Mn3V2O8 (P-1, #2)
functional: hybrid DFT (HSE06)
remark: without LO-TO splitting
highest phonon wavenumber at q = 0 (without LO–TO splitting): 909 cm⁻¹

MgAgZn4Al6 (C2/m, #12)
functional: PET-OMAD-S (machine-learned potential)
elastic Debye temperature θD: 316.6 K

wurtzite BeO (P63mc, #186), +2% (10-10) biaxial strain
functional: MS-B86bl
mean atomic volume: 7.3 Å³/atom
experimental value: unstrained BeO (P63mc): volume = 6.90 Å³/atom (diffraction)

GaAl2P3 (Immm), on the lattice of GaAl2As3
functional: DFT (r2SCAN)
DOS near EF (about ±0.2 eV): 0.475 states/eV per atom

TiWPtCu (Pmmm, #47)
functional: DFT-PBEsol
softest optical mode frequency at q = 0 (negative if unstable): 109.6 cm⁻¹
λe-ph: 0.512
average distance an electron travels between collisions at room temperature: 5.248 nm

RbAuH2I4 (I222, #23)
functional: r²SCAN+D4
hole effective mass mh* harmonically averaged over directions: 1.094 m_0

PbCdSTe (R3m, #160)
functional: PET-MAD-S 1.6 (machine-learned potential)
softest optical mode frequency at q = 0 (negative if unstable): 38.88 cm⁻¹

ZnGeO3 ilmenite, +2.4% (0001) biaxial strain
functional: DSH
calculated minimum direct band gap: 5.237 eV

In4NSb3 (R3m, #160)
functional: hybrid DFT (HSE06)
DOS near EF (about ±0.2 eV): 0.133 states/eV per atom

ZrTiZnGa (I-4m2, #119)
functional: DFT-PBEsol
DOS near EF (about ±0.2 eV): 0.788 states/eV per atom
mean carrier speed at the Fermi energy: 3.222 10⁵ m/s
isotropic shear modulus μ (Hill approximation): 50.82 GPa
Hill-averaged Young's modulus: 133.7 GPa
C11: 179.0 GPa
C12: 76.71 GPa

AgAl3As2Te2 (P-4m2)
functional: DFT (r2SCAN)
static relative permittivity: 9.9

Ag4C2SO5 (Pm)
functional: DFT-PBEsol
remark: doubtful
average electronic part of the relative permittivity: 5.915
orientationally averaged refractive index in the long-wavelength limit: 2.432